Simulation summary

Formula	Symmetry	Case	Functional	Remark	Result	expt.
Na2MnZrSe4	P2/m	-	HSE06	not the ground state	calculated largest spacing between adjacent energy levels near the Fermi level 0.666 eV; calculated highest occupied to lowest unoccupied eigenvalue gap 0.666 eV; largest local magnetic moment (spin contribution) 4.509 μ_B	-
orthorhombic InS	Pnnm, orthorhombic	substitutional zinc on the sulfur site (Zn_S), substitution level 1/16	HSE06	-	calculated largest spacing between adjacent energy levels near the Fermi level 0.219 eV; calculated highest occupied to lowest unoccupied eigenvalue gap 0.000 eV	undoped InS (orthorhombic, Pnnm): band gap 1.9 eV
cubic LiRh₄GaO₈	F4̄3m, cubic	neutral rhodium-on-gallium antisite defect (Rh_Ga), supercell of 56 atoms	HSE06	-	calculated largest spacing between adjacent energy levels near the Fermi level 2.134 eV; calculated highest occupied to lowest unoccupied eigenvalue gap 0.000 eV; cell spin magnetic moment 2 μ_B; largest local magnetic moment (spin contribution) 1.861 μ_B	-
orthorhombic SbTaO₄	Pnna, orthorhombic	-	DD-r2SCANH	-	calculated largest spacing between adjacent energy levels near the Fermi level 4.723 eV; calculated highest occupied to lowest unoccupied eigenvalue gap 4.723 eV	SbTaO4 (phase not stated): band gap 3.7 eV (powder)
orthorhombic MgPd₃O₆	Cmmm, orthorhombic	substitutional lithium on the magnesium site (Li_Mg), substitution level 1/4	PBEsol	doubtful	calculated largest spacing between adjacent energy levels near the Fermi level 0.497 eV	-
stannite Cu2CdSiTe4	I-42m	Sb substituting for Cu, 1 in 8	r2SCAN+D3(BJ)	-	calculated largest spacing between adjacent energy levels near the Fermi level 0.419 eV; calculated highest occupied to lowest unoccupied eigenvalue gap 0.419 eV	-
HfCrFeAl	F-43m	Ni substituting for Fe, 1 in 8	HSE06	doubtful	calculated largest spacing between adjacent energy levels near the Fermi level 0.624 eV; calculated highest occupied to lowest unoccupied eigenvalue gap 0.624 eV; cell spin magnetic moment 26 μ_B; largest local magnetic moment (spin contribution) 3.701 μ_B	-
geikielite (MgTiO₃)	-	substitutional tungsten on the titanium site (W_Ti), substitution level 1/8	HSE06	-	calculated largest spacing between adjacent energy levels near the Fermi level 3.839 eV; calculated highest occupied to lowest unoccupied eigenvalue gap 1.119 eV; cell spin magnetic moment 2 μ_B; largest local magnetic moment (spin contribution) 1.323 μ_B	undoped MgTiO3 (R-3): band gap 3.7 eV (298 K)
CaH2O2	P-3m1	-	HISS	-	calculated largest spacing between adjacent energy levels near the Fermi level 7.125 eV; calculated highest occupied to lowest unoccupied eigenvalue gap 7.125 eV	-
monoclinic NaAgV₂O₄F₄	P2/c, monoclinic	neutral copper interstitial (Cuᵢ), supercell of 48 atoms	HSE06	doubtful	calculated largest spacing between adjacent energy levels near the Fermi level 1.355 eV	-
BaP10	Cmc21	Cs substituting for Ba, 1 in 6	HSE06	-	calculated largest spacing between adjacent energy levels near the Fermi level 1.891 eV; calculated highest occupied to lowest unoccupied eigenvalue gap 0.000 eV	-
orthorhombic AgRhSnS₄	Imma, orthorhombic	neutral sulfur-on-rhodium antisite defect (S_Rh), supercell of 28 atoms	HSE06	doubtful: a missing or small moment may come from starting with too little spin, or none	calculated largest spacing between adjacent energy levels near the Fermi level 0.755 eV; calculated highest occupied to lowest unoccupied eigenvalue gap 0.000 eV	-
rhombohedral CaSnO₃	R3̄, rhombohedral	substitutional platinum on the tin site (Pt_Sn), substitution level 1/8	HSEsol	-	calculated largest spacing between adjacent energy levels near the Fermi level 4.160 eV; calculated highest occupied to lowest unoccupied eigenvalue gap 4.160 eV	undoped CaSnO3 (R-3): band gap 4.4 eV (powder, optical absorption)
tetragonal TaP	I4₁md, tetragonal	substitutional niobium on the tantalum site (Nb_Ta), 5.56% Nb-doped	B3PW91	doubtful	calculated largest spacing between adjacent energy levels near the Fermi level 0.399 eV; calculated highest occupied to lowest unoccupied eigenvalue gap 0.399 eV	undoped TaP (I41md): band gap 0 eV (metallic, no gap)
Mg2PN3	Cmc21	-	DSH	-	calculated largest spacing between adjacent energy levels near the Fermi level 5.981 eV; calculated highest occupied to lowest unoccupied eigenvalue gap 5.981 eV	band gap 5.3 eV (powder, N K-edge X-ray emission and absorption spectroscopy)
SrZnB2O5	C2	neutral O vacancy (site 3 of 3), 27-atom cell	DD-r2SCANH	-	calculated largest spacing between adjacent energy levels near the Fermi level 6.181 eV; calculated highest occupied to lowest unoccupied eigenvalue gap 6.181 eV	-
trigonal Mg₃Cd₂HgS₆	P3m1, trigonal	substitutional lithium on the mercury site (Li_Hg), substitution level 1/4	HSE06	-	calculated largest spacing between adjacent energy levels near the Fermi level 2.409 eV; calculated highest occupied to lowest unoccupied eigenvalue gap 0.000 eV	-
monoclinic Sr₂MgPoO₆	C2/m, monoclinic	-	HSE06	-	calculated largest spacing between adjacent energy levels near the Fermi level 3.103 eV; calculated highest occupied to lowest unoccupied eigenvalue gap 2.695 eV	-
Ga4Al3P7	I-4m2	O substituting for P (site 3 of 4), 7.14% O	r²SCAN	doubtful: the cells may differ in a second way, such as a distortion that only some of them made, so their differences needn't come from the stated change	calculated largest spacing between adjacent energy levels near the Fermi level 0.918 eV	-
zinc-blende ZnO	-	substitutional bromine on the oxygen site (Br_O), substitution level 1/16	LAK	-	calculated largest spacing between adjacent energy levels near the Fermi level 1.351 eV; calculated highest occupied to lowest unoccupied eigenvalue gap 0.000 eV	undoped ZnO (zinc blende, F-43m): band gap 3.27 eV
SnSi4	I-4m2	Ge substituting for Si (site 5 of 5), 1 in 40	r²SCAN	-	calculated largest spacing between adjacent energy levels near the Fermi level 0.278 eV; calculated highest occupied to lowest unoccupied eigenvalue gap 0.278 eV	-
monoclinic BaCF	C2/m, monoclinic	substitutional phosphorus on the carbon site (P_C), substitution level 1/8	PBE0	-	calculated largest spacing between adjacent energy levels near the Fermi level 2.380 eV; calculated highest occupied to lowest unoccupied eigenvalue gap 1.490 eV; cell spin magnetic moment 1 μ_B; largest local magnetic moment (spin contribution) 0.226 μ_B	-
tetragonal Ga₂Se₂Te	I4₁md, tetragonal	substitutional chlorine on the selenium site (Cl_Se), substitution level 1/12	HSE06	-	calculated largest spacing between adjacent energy levels near the Fermi level 1.481 eV; calculated highest occupied to lowest unoccupied eigenvalue gap 0.000 eV	-
α-Y₂NCl₃	-	neutral vacancy on the nitrogen sublattice (V_N), supercell of 24 atoms	DSH	-	calculated largest spacing between adjacent energy levels near the Fermi level 2.357 eV; calculated highest occupied to lowest unoccupied eigenvalue gap 1.435 eV; cell spin magnetic moment 1 μ_B; largest local magnetic moment (spin contribution) 0.094 μ_B	-
cubic In₂Ge₂O₇	Fd3̄m, cubic	substitutional nickel on the indium site (Ni_In), substitution level 1/8	r2SCAN+rVV10	-	calculated largest spacing between adjacent energy levels near the Fermi level 1.230 eV; calculated highest occupied to lowest unoccupied eigenvalue gap 0.372 eV	undoped In2Ge2O7 (C2/m): band gap 4.43 eV
trigonal Hf₂TiSiC₄	P3m1, trigonal	-	HSE06	-	calculated largest spacing between adjacent energy levels near the Fermi level 1.605 eV; calculated highest occupied to lowest unoccupied eigenvalue gap 1.605 eV	-
triclinic Cd₅Zn₂Se₃Te₄	P1, triclinic	-	HSE06	-	calculated largest spacing between adjacent energy levels near the Fermi level 1.438 eV; calculated highest occupied to lowest unoccupied eigenvalue gap 1.438 eV	-
orthorhombic Sr₄FeSbO₈	Cmmm, orthorhombic	substitutional nitrogen on the oxygen site (N_O) (next to 1 Fe), substitution level 1/16	HSE06	not the ground state	calculated largest spacing between adjacent energy levels near the Fermi level 2.706 eV; calculated highest occupied to lowest unoccupied eigenvalue gap 2.706 eV; cell spin magnetic moment 9 μ_B; largest local magnetic moment (spin contribution) 4.129 μ_B	-
Zn3S2Se	P63mc	-	DD-r2SCANH	-	calculated largest spacing between adjacent energy levels near the Fermi level 3.328 eV; calculated highest occupied to lowest unoccupied eigenvalue gap 3.328 eV	-
stannite Cu₂HgSnSe₄	I4̄2m, tetragonal	substitutional platinum on the tin site (Pt_Sn), substitution level 1/4	M06-HF	-	calculated largest spacing between adjacent energy levels near the Fermi level 0.998 eV; calculated highest occupied to lowest unoccupied eigenvalue gap 0.000 eV	undoped Cu2HgSnSe4 (tetragonal, I-42m): band gap 0.17 eV
trigonal CdZn₅S₄Te₂	P3m1, trigonal	substitutional arsenic on the sulfur site (As_S) (site 4 of 4), substitution level 1/16	MGGAC	-	calculated largest spacing between adjacent energy levels near the Fermi level 1.519 eV; calculated highest occupied to lowest unoccupied eigenvalue gap 0.000 eV	-
Ruddlesden–Popper Sr₃Ti₂O₇	-	-	HSE06	-	calculated largest spacing between adjacent energy levels near the Fermi level 3.438 eV; calculated highest occupied to lowest unoccupied eigenvalue gap 3.438 eV	band gap 3.44 eV (powder, 295 K, diffuse reflectance)